Simulation summary

With HSE06@PBE, we obtain for CuAu-ordered AlGaAs2 (P-4m2) a calculated smallest direct gap of 1.571 eV.
Calculations on Zr3N2O3 (Cmcm, #63) with PBE0@PBE yield a calculated smallest direct gap of 5.157 eV.
With PET-OMAD-S (machine-learned potential), we obtain for HfTi3N4 (Pm-3m, #221) a formation energy of -1.93 eV/atom.
With PET-OMAD-S+D3(BJ) (machine-learned potential), we obtain for Hg2Zn2S3Se (Pm, #6) a volume of 22.1 Å³/atom.
With MACE-MPA-0 (machine-learned potential), we obtain for Na2TaNbO6 (R3, #146) a volume of 12.4 Å³/atom.
Calculations on TaNbAsP (Pmm2) (-1.6% uniaxial strain along [010]) with DFT-PBEsol yield a calculated band gap of 0.00 eV.
With vdW-DF-cx, we obtain for PtS2 (P-3m1, #164) a shear modulus (Hill average) of 43.27 GPa, a Young's modulus (Hill average) of 103.4 GPa, an elastic constant C11 of 219.2 GPa, an elastic constant C12 of 65.65 GPa, an elastic constant C13 of 37.12 GPa and an elastic constant C33 of 30.45 GPa.
Calculations on LiRuN (P6_3mc, #186) ((0001) in-plane biaxial strain of +0.8%) with DFT-PBEsol yield an energy relative to the unstrained cell of 2.149 meV/atom and a mean in-plane stress, positive in tension of 3.588 GPa.
With B3LYP, we obtain for PbSb2O6 (R-3m, #166) (at p = 3 GPa) a calculated smallest direct gap of 3.897 eV.
In the lab, unstrained NaNbO3 (Pbcm) shows a smallest direct gap of 4.45 eV (295 K, spectroscopic ellipsometry). With DFT-PBEsol, we obtain for tetragonal NaNbO3 (P4/mbm) (+1% biaxial strain in the (110) plane) a calculated smallest direct gap of 1.681 eV.
Calculations on HfMo2N3 (C2/m, #12) with DFT-PBEsol yield a density of states within about 0.4 eV of the Fermi level of 0.343 states/eV per atom, a shear modulus (Hill average) of 209.6 GPa, a Young's modulus (Hill average) of 519.2 GPa, a Poisson's ratio (Hill average) of 0.238, a longitudinal speed of sound in a polycrystal of 7.452 km/s and a transverse speed of sound in a polycrystal of 4.367 km/s.
Calculations on CuAl (P3m1) with DFT-PBEsol yield a resistivity times mean free path, ρλ (in the basal plane) of 10.16 10⁻¹⁶ Ω m² and a resistivity times mean free path, ρλ (along c) of 9.751 10⁻¹⁶ Ω m².
Calculations on ErAgOS (I-4m2, #119) with DFT-r2SCAN yield a net magnetic moment of 0.72 μB/atom.
Calculations on rock-salt ZnS with PET-MAD-S 1.6+D3(BJ) (machine-learned potential) yield an energy relative to the P63/mmc structure of 3.48 meV/atom.
Calculations on NaLiB2O4 (I-4, #82) (at p = 1.5 GPa) with DFT-PBE (remark: doubtful) yield a hole mass (harmonic mean over directions) of 3.362 m_e.
With rev-vdW-DF2, we obtain for W2Mo2SeTe7 (P3m1, #156) a lattice constant a of 3.504 Å, a lattice constant c of 27.93 Å, a density of 8.564 g/cm³, a mean distance to the nearest neighbour of 2.704 Å, a shortest distance from Mo to its first shell of neighbours of 2.725 Å and a longest distance from Mo to its first shell of neighbours of 2.727 Å.
Calculations on Ag2VO3F (C2/c) with PBE+U yield a lattice constant a of 10.23 Å, a lattice constant b of 5.643 Å, a lattice constant c of 15.40 Å and a β of the conventional cell of 101.7 °.
With MS2, we obtain for SiGe (P-6m2, #187) ((10-10) in-plane biaxial strain of -1%) an energy relative to the unstrained cell of 2.786 meV/atom and a mean in-plane stress, positive in tension of -2.123 GPa.
With DFT-PBE, we obtain for fluorite-type CoSi2 a density of states within about 0.2 eV of the Fermi level of 0.350 states/eV per atom and a mean Fermi velocity of 7.376 10⁵ m/s.
Calculations on Hg2Zn3S2Se3 (R3m, #160) with Stillinger-Weber (force field) yield an elastic constant C44 of 24.22 GPa, a Poisson's ratio (Hill average) of 0.327, a longitudinal speed of sound in a polycrystal of 4.050 km/s, a transverse speed of sound in a polycrystal of 2.051 km/s and an elastic Debye temperature of 238.4 K.
With DFT-PBE, we obtain for TiGeO4 (Cmmm, #65) ((100) in-plane biaxial strain of +1%) (remark: doubtful) a static dielectric constant of 168.9.
With r2SCAN+rVV10, we obtain for Hf4S2Se3Te3 (P3m1, #156) (remark: doubtful) a density of states within about 0.4 eV of the Fermi level of 0.138 states/eV per atom.
With DFT-HSE06, we obtain for GeSi2O6 (C222, #21) (at p = 12 GPa) a calculated smallest direct gap of 6.442 eV.
Calculations on MoMn (Cmmm, #65) (ε_[100] = +1%, uniaxial) with DFT-PBEsol yield a density of states within about 0.2 eV of the Fermi level of 0.987 states/eV per atom, a mean Fermi velocity of 4.282 10⁵ m/s, a spin polarisation near the Fermi level of 38.09 %, a largest spin moment on one atom of 1.554 μB, an energy relative to the unstrained cell of 0.702 meV/atom and a uniaxial stress, positive in tension of 1.651 GPa.